Computed values

Calculations on IrSeF (P3m1) (on the lattice of IrSF) with HSE06+D3 yield a calculated smallest direct gap of 3.039 eV, a G$_H$ of 32.00 GPa, a VRH Young's modulus of 83.98 GPa, an elastic tensor component C$_{11}$ of 199.6 GPa, an elastic tensor component C$_{12}$ of 79.58 GPa and an elastic tensor component C$_{13}$ of 45.83 GPa.

Calculations on CaGeTe2 (Fd-3m) with DFT-PBEsol yield a calculated smallest direct gap of 1.749 eV.

Calculations on PbCd$_3$S$_3$Se (R3m) (pressure: 6 GPa) with M06-SX yield a calculated smallest direct gap of 2.118 eV.

Calculations on Ba2AgLiTe2F2 (P-4m2) (+2.25% shear strain between [001] and [100]) with evGW@r2SCAN yield a calculated smallest direct gap of 3.696 eV and a median of the optical transition energies of 6.622 eV.

Calculations on Si$_2$GeO$_6$ (C222) with HSE06@PBE yield a calculated smallest direct gap of 6.711 eV.

With r2SCAN+D4, we obtain for In2SeS (P-6m2) a calculated smallest direct gap of 1.006 eV.

With DFT-r2SCAN, we obtain for thortveitite (Sc$_2$Si$_2$O$_7$) (C2/m) (pressure: 10 GPa) a calculated smallest direct gap of 5.434 eV.

Calculations on Pb$_3$CdTe$_4$ (P-43m) (using the Pb$_3$ZnTe$_4$ cell parameters) with MVS yield a calculated smallest direct gap of 1.286 eV.

Experiment gives Li6PS5Cl (F-43m) a band gap of 3.88 eV (powder, UV-vis diffuse reflectance). Calculations on Li$_6$PS$_5$Cl (F-43m) with DFT-HSE06 yield a calculated smallest direct gap of 3.540 eV.

Calculations on Y$_3$NbO$_7$ (Cmcm) (+0.8% isotropic strain within the (001) plane) with evGW0@r2SCAN yield a calculated smallest direct gap of 5.199 eV.

Calculations on Pt$_2$Ge$_2$TeSe (P2$_1$) (-1% [010] uniaxial strain) with GW (G0W0 from HSE06) yield a calculated smallest direct gap of 1.544 eV.

Calculations on KGaTe$_2$ (I-42d) with DFT-HSE06 yield a calculated smallest direct gap of 2.125 eV.